r2SCAN+rVV10 gives a (001)-oriented surface of SnPbK2Br2Cl4 [P21/m] a surface energy of 0.14 J/m². r2SCAN+rVV10 predicts that LiNaGe [R$\bar{3}$m] has a density of 2.69 g/cm³, an energy above competing phases of 15 meV/atom, a cohesive energy of 2.53 eV/atom and a states at Fermi level of 0.17 per eV per atom. r2SCAN+U predicts that Fe3BO6 [Pnma] has a shear modulus of 94 GPa and a Young's modulus of 244 GPa. r2SCAN gives MgEu$_{4}$C$_{3}$P$_{2}$ [Pnma] a computed band gap of 0.00 eV. r2SCAN gives a (20$\bar{1}$) slab of MoTaTi [Cm] a surface energy of 2.32 J/m². r2SCAN gives Zr$_{5}$Si$_{3}$C [P6$_{3}$/mcm] a density of 5.89 g/cm³, an energy above competing phases of 27 meV/atom, a cohesive energy of 6.49 eV/atom and a states at Fermi level of 0.57 per eV per atom. r2SCAN+rVV10 gives GdIn7Se20 [P21] a shear modulus of 7 GPa and a Young's modulus of 19 GPa. r2SCAN+rVV10 predicts that Bi$_{8}$W$_{60}$Zr$_{8}$Cs [Cmmm] has a density of 15.97 g/cm³, an energy above competing phases of 79 meV/atom, a cohesive energy of 7.47 eV/atom and a states at Fermi level of 0.42 per eV per atom. an estimate of Ce³⁺'s light (PBEsol ΔSCF and a learned potential's force constants, scaled to measurement) gives AlMgLaSiN$_{4}$ [I$\bar{4}$] an estimated energy of Ce³⁺'s 5d-4f emission of 2.40 eV. r2SCAN+rVV10 predicts that ScCs$_{3}$Br$_{6}$ [R$\bar{3}$c] has a formation energy of -2.05 eV per atom. r2SCAN gives LaY5NiCuGe4 [P2/c] a density of 5.99 g/cm³, an energy above competing phases of 112 meV/atom, a cohesive energy of 4.79 eV/atom and a states at Fermi level of 0.68 per eV per atom. r2SCAN predicts that Pt15TcPS15 [P1] has a shear modulus of 53 GPa and a Young's modulus of 144 GPa. r2SCAN+rVV10 predicts that Al$_{4}$In$_{4}$NiMgF$_{30}$ [P$\bar{1}$] has a density of 4.33 g/cm³, an energy above competing phases of 8 meV/atom and a cohesive energy of 4.67 eV/atom. r2SCAN+U predicts that a neutral vacant vanadium site in V$_{2}$SiO$_{4}$ [Fd$\bar{3}$m] (V-rich chemical potentials) has a formation energy of 1.45 eV. r2SCAN+rVV10 gives GaCu$_{2}$BTe$_{4}$ [I$\bar{4}$] a magnetic moment of 0.00 μB per atom. r2SCAN+rVV10 predicts that the (11-26) surface of InSCl [R3m] has a surface energy of 0.44 J/m². Experiment gives Ga6La4O15 (Ima2) a volume of 13.54 Å³/atom (293 K, diffraction). r2SCAN predicts that Ga$_{6}$La$_{4}$O$_{15}$ [Ima2] has a volume of 13.6 Å³ per atom. r2SCAN+rVV10 gives HgSiTe2 [I4/mcm] a computed band gap of 0.00 eV. r2SCAN predicts that a (221) slab of ZnMo$_{6}$P [Pm$\bar{3}$] has a surface energy of 2.73 J/m². r2SCAN predicts that the (101) surface of MoFeAs2 [P21/m] (slab: large) has an adsorption energy of H by r2SCAN of -0.13 eV, an adsorption energy of Cl by r2SCAN of -0.96 eV and an adsorption energy of H less that of Cl by r2SCAN of 0.82 eV. LDA predicts that TiRbO$_{2}$ [R$\bar{3}$m] has a magnetic moment of 0.00 μB per atom. TDDFT on the F centre (PBE0, in an embedded cluster) gives sodium sulfide [Pnma] a mean energy of the F centre's absorption band by TDDFT of 2.67 eV, a photon energy of the lowest part of the F centre's band by TDDFT of 2.57 eV and a splitting of the F centre's band by TDDFT of 0.18 eV. an independent-particle absorption spectrum (r2SCAN, shifted to G0W0's gap) predicts that ZnMgO$_{2}$ [I4$_{1}$/amd] (gap: G0W0, wavelength: 589, thickness: 500) has a computed height of the onset of absorption above the band gap of 1.18 eV, a refractive index at 589 nm of 1.86 and a birefringence at 589 nm of 0.025. r2SCAN+rVV10 predicts that MoPb$_{6}$KS$_{24}$ [Pm] has a largest atomic moment of 0.12 μB, a magnetisation of 0.02 T, a size of the spin polarisation at Fermi level of 38 % and a lead of parallel spins over the best other order of 6 meV per magnetic atom. r2SCAN gives PbPt$_{2}$Er$_{2}$Sm$_{3}$ [I$\bar{4}$2m] a volume of 26.4 Å³ per atom. r2SCAN predicts that VTiSb$_{4}$ [P4/mcc] has a density of 7.56 g/cm³, an energy above competing phases of 51 meV/atom, a cohesive energy of 3.49 eV/atom and a states at Fermi level of 0.44 per eV per atom. r2SCAN predicts that FeMgSi2N4 [P2_1] has a largest atomic moment of 3.13 μB, a magnetisation of 0.00 T and a lead of parallel spins over the best other order of -83 meV per magnetic atom. r2SCAN0 predicts that matlockite-type neodymium oxychloride has a density of 5.87 g/cm³ and an energy above competing phases of -196 meV/atom. r2SCAN predicts that Zn$_{7}$GeS$_{8}$H$_{8}$Cl$_{8}$ [P1] has a volume of 21.3 Å³ per atom. HSE06 gives Na$_{6}$B$_{2}$O$_{7}$ [Pc] a computed band gap of 4.80 eV. HSE06 gives barium telluride [R$\bar{3}$m] a computed least direct gap of 2.40 eV and a computed band gap with spin-orbit coupling of 1.95 eV. r2SCAN predicts that Ga$_{7}$ZnAg$_{8}$O$_{16}$ [R$\bar{3}$m] has a density of 7.24 g/cm³, an energy above competing phases of 14 meV/atom, a cohesive energy of 4.15 eV/atom and a states at Fermi level of 0.21 per eV per atom.